With r2SCAN+rVV10, we obtain for V₂TmK₃O₈ (P3̄m1, No. 164) (remark: 4f levels left out) a calculated band gap of 3.77 eV.
Calculations on Ge2Te3 (P1) with G0W0 with spin-orbit coupling yield a calculated band gap of 1.97 eV.
Calculations on orthorhombic TiLa₂O₅ with DD-r2SCANH with spin-orbit coupling yield a calculated band gap of 6.07 eV.
Calculations on CH₃ON₅ (Cc, No. 9) with HSE06 hybrid DFT yield a calculated band gap of 4.49 eV.
With HSE06 hybrid DFT, we obtain for Dy3InSe2 (Immm) (remark: 4f levels left out) a calculated band gap of 0.00 eV.
With HSE06 hybrid DFT, we obtain for CdSeHBr (P6₃mc, No. 186) a calculated band gap of 2.83 eV.
As measured, ZrCuKS3 (Cmcm) has an optical gap of 1.4 eV (at an unstated temperature, by diffuse reflectance, on a powder). Calculations on ZrCuKS₃ (Cmcm, No. 63) with HSE06 hybrid DFT yield a calculated band gap of 1.47 eV.
Calculations on CaZrTi2O7 (P-1) with HSE06 hybrid DFT yield a calculated band gap of 4.64 eV.
Calculations on W₃Sn₄NiCu₂₄S₃₂ (I4̄2m, No. 121) with r2SCAN meta-GGA yield a calculated band gap of 0.00 eV.
Calculations on MgCdSe2 (Pna21) with HSE06 hybrid DFT yield a calculated band gap of 2.58 eV.
With HSE06 hybrid DFT, we obtain for OsTi₇S₂₄ (Cm, No. 8) a calculated band gap of 1.42 eV.
Calculations on DySeF (P4/nmm, No. 129) with HSE06+D3 (remark: 4f levels left out) yield a calculated band gap of 1.59 eV.
Calculations on L11 PdAg (R-3m) with r2SCAN+rVV10 yield a calculated band gap of 0.00 eV.
Calculations on K₃NbO₈ (I4̄2m, No. 121) with r2SCAN meta-GGA yield a calculated band gap of 3.30 eV.
With r2SCAN meta-GGA, we obtain for MoNb₂Ti₃B₄ (P2/m, No. 10) a calculated band gap of 0.00 eV.
With HSE06 hybrid DFT, we obtain for HfNI (R-3m) a calculated band gap of 1.74 eV.
With HSE06 hybrid DFT, we obtain for TlTmS2 (R-3m) (remark: 4f levels left out) a calculated band gap of 1.85 eV.
Calculations on Ga₂Ba₄O₇ (P2₁/c, No. 14) with HSE06 hybrid DFT yield a calculated band gap of 5.04 eV.
Calculations on W₁₅TaB₁₆ (C2, No. 5) with r2SCAN meta-GGA yield a calculated band gap of 0.00 eV.
Calculations on Zn15Ti16SnO48 (R3) with r2SCANh yield a calculated band gap of 1.02 eV.
Calculations on GaCdSbTe (Pmn2₁, No. 31) with HSE06+D3 yield a calculated band gap of 1.25 eV.
With G0W0 with spin-orbit coupling, we obtain for BeZnO₂ (Pna2₁, No. 33) a calculated band gap of 5.74 eV.
With HSE06 hybrid DFT, we obtain for K6BaBr8 (Fm-3m) a calculated band gap of 5.76 eV.
With DD-RSH-CAM with spin-orbit coupling, we obtain for HfF₄ (C2/c, No. 15) a calculated band gap of 11.35 eV.
Calculations on PbAg₇Ba₈Te₈F₈ (I4̄m2, No. 119) with HSE06 hybrid DFT yield a calculated band gap of 0.00 eV.
With DD-r2SCANH with spin-orbit coupling, we obtain for LuTlS₂ (R3̄m, No. 166) a calculated band gap of 1.96 eV.
In the lab, Gd2O2S (P-3m1) shows an optical gap of 4.6 eV (roughly, at an unstated temperature). Calculations on Gadox (Gd₂O₂S) with r2SCAN meta-GGA yield a calculated band gap of 3.24 eV.
Calculations on In2SnO5 (Pnnm) with r2SCAN meta-GGA yield a calculated band gap of 1.68 eV.
With r2SCAN meta-GGA, we obtain for Ga₆Ge₅ (R3̄c, No. 167) a calculated band gap of 0.00 eV.
With r2SCAN meta-GGA, we obtain for CdMo6Se8 (R-3) a calculated band gap of 0.00 eV.
With r2SCANh, we obtain for GaLaTe₂ (P2₁/m, No. 11) a calculated band gap of 1.66 eV.
Calculations on FeTe₈S₇O₃₂ (P1, No. 1) with HSE06 hybrid DFT yield a calculated band gap of 0.86 eV.